Simulation summary

Nb7Ta4 [P-1] by GGA-PBEsol → average volume per atom 17.6 Å³ per atom
MnNiSe2O8 [P-3m1] by r²SCAN (remark: not the ground state) → average volume per atom 12.7 Å³ per atom
W3Ge4 [I4/mmm] by r²SCAN → average volume per atom 15.1 Å³ per atom
AlCoFe6 [P4/mmm] by GGA-PBEsol → average volume per atom 11.2 Å³ per atom
PtTiSe3Te [Cm], at 1.5 GPa by r²SCAN+rVV10 → average volume per atom 22.6 Å³ per atom
IrBaO3 [P63/mmc] by OFR2 → average volume per atom 14.3 Å³ per atom; vs experiment: IrBaO3 (Pm-3m): volume = 13.79 Å³/atom (diffraction)
AuK2Rb2Br2Cl [P2/m], +1.2% biaxial strain in the (001) plane by LDA → average volume per atom 33.3 Å³ per atom
YRbSe2 [R-3m] by GGA-PBEsol → average volume per atom 29.6 Å³ per atom
ZrTiSe2S2 [P2/m] by HSE06+D3 → average volume per atom 22.8 Å³ per atom
Co3SmB2 [P6/mmm], -1.2% uniaxial strain along [0001] by GGA-PBEsol → average volume per atom 10.6 Å³ per atom; vs experiment: unstrained Co3SmB2 (P6/mmm): volume = 11.29 Å³/atom (diffraction)
BiSnPS6 [R3], -1.5% biaxial strain in the (0001) plane by rev-vdW-DF2 → average volume per atom 21.7 Å³ per atom
Al7Cu2Co5 [Cmmm] by GGA-PBEsol → average volume per atom 11.7 Å³ per atom
PdIn2F5 [P4/mmm], -1% biaxial strain in the (001) plane by PET-OMat-S (machine-learned potential) → average volume per atom 19.7 Å³ per atom
Ga4AgNi [P4/mmm] by r²SCAN → average volume per atom 16.8 Å³ per atom
α-WO3 [P4/nmm] by r²SCAN → average volume per atom 14.0 Å³ per atom; vs experiment: volume = 13.83 Å³/atom (diffraction)
CF3I [Cmce], at 1.5 GPa by r²SCAN+D3(BJ) → average volume per atom 17.9 Å³ per atom